Simulation summary

Within CHGNet 0.3.0 (machine-learned potential), V2GaAlSe8 (#5) is found to have a V/N of 29 A^3/atom.

MoWS3Te (#44) ((010) biaxial strain, ε = -1.5%) was studied in PBE+D3(BJ), where its V/N equals 19 A^3/atom.

Within PBEsol, Rh4CuCoO8 (#216) (-2.25% [001] uniaxial strain) is found to have a V/N of 11 A^3/atom.

Within PBEsol+D3, hexagonal zinc selenide ((0001) biaxial strain, ε = +3%) is found to have a V/N of 23 A^3/atom. When unstrained ZnSe (P63mc) is measured, the volume is 22.39 Å³/atom (diffraction).

TiZr2O6 (#71) was studied in PBEsol, where its V/N equals 10 A^3/atom.

NiPtCo2Si4 (#6) (at 3 gigapascals) was studied in PET-OMat-S (machine-learned potential), where its V/N equals 13 A^3/atom.

SiGa (#225) was studied in PBEsol, where its V/N equals 17 A^3/atom.

Nb5HfN6 (#162) was studied in MACE-MPA-0 (machine-learned potential), where its V/N equals 11 A^3/atom.

CuPt-type GaSb0.5As0.5 was studied in SCAN, where its V/N equals 26 A^3/atom.

Within PBE, fluorite-type cobalt disilicide (+2% [111] uniaxial strain) is found to have a V/N of 13 A^3/atom. Experimentally, unstrained CoSi2 (Fm-3m) has a volume of 12.87 Å³/atom (diffraction).

Within LDA, Ti2ZrPb3O9 (#25) is found to have a V/N of 13 A^3/atom.

Within PBEsol, ordered Ta0.5Nb0.5P2 (#8) (+2.4% [100] uniaxial strain) is found to have a V/N of 16 A^3/atom.

Within r2SCAN, NbHfSr2O6 (#123) (at 3 gigapascals) is found to have a V/N of 13 A^3/atom.

Within PET-OMat-S (machine-learned potential), ordered Cd0.5Mg0.5Te (#160) is found to have a V/N of 35 A^3/atom.

Within PBE, Hf2BiKO6 (#38) ((001) biaxial strain, ε = +1.5%) is found to have a V/N of 15 A^3/atom.

Within PET-MAD-S 1.6 (machine-learned potential), TiNbSr2O6 (#123) (-1.6% [001] uniaxial strain) is found to have a V/N of 12 A^3/atom.

Within PBEsol, oP10-iron tetraboride ((100) biaxial strain, ε = -1.6%) is found to have a V/N of 7 A^3/atom. In the lab, unstrained FeB4 (Pnnm) shows a volume of 7.28 Å³/atom (diffraction).

zinc metastannate (ZnSnO3) (#12) was studied in PW91, where its V/N equals 13 A^3/atom.

Within PBEsol, sodium lanthanum titanate (NaLaTi2O6) (#121) is found to have a V/N of 11 A^3/atom.

Ga4NiDy (#63) was studied in PBE, where its V/N equals 17 A^3/atom.

AlGaPSb (#156) ((0001) biaxial strain, ε = +1%) was studied in PBEsol, where its V/N equals 25 A^3/atom.

BiMg3 (#221) was studied in PBEsol, where its V/N equals 24 A^3/atom.

hcp magnesium (#194) was studied in CHGNet 0.3.0 (machine-learned potential), where its V/N equals 23 A^3/atom. Measurements on it find a volume of 23.24 Å³/atom (diffraction).

V2TiNaO6 (#8) was studied in SevenNet-l3i5 (machine-learned potential), where its V/N equals 13 A^3/atom.

Within optB88-vdW, ordered W0.25Mo0.75S2 (#44) ((010) biaxial strain, ε = -0.5%) is found to have a V/N of 18 A^3/atom.

Cu2NiCo (#156) ((0001) biaxial strain, ε = -2.4%) was studied in PBEsol, where its V/N equals 11 A^3/atom.

Within r2SCAN, CO2 (P42/mnm) (at 9 GPa) is found to have a V/N of 8 A^3/atom. When CO2 (Pa-3) at ambient pressure is measured, the volume is 14.82 Å³/atom (150 K, diffraction).

Within r2SCAN, β-cadmium diphosphide (#96) is found to have a V/N of 23 A^3/atom. Measurements on it find a volume of 23.04 Å³/atom (diffraction).

Within r2SCAN, Mg4ZnCdO6 (Pm) (-1% biaxial strain in the (001) plane) is found to have a V/N of 10 A^3/atom.

Within PBEsol, Cs2AlGaS4 (C2) (-1.2% biaxial strain in the (001) plane) is found to have a V/N of 30 A^3/atom.

Within MACE-MPA-0 (machine-learned potential), Al2InAs2Sb (#44) (-2% [001] uniaxial strain) is found to have a V/N of 27 A^3/atom.

manganese telluride (MnTe) (#194) (at 6 gigapascals) was studied in LDA, where its V/N equals 19 A^3/atom. When MnTe (P63/mmc) at ambient pressure is measured, the volume is 25.08 Å³/atom (diffraction).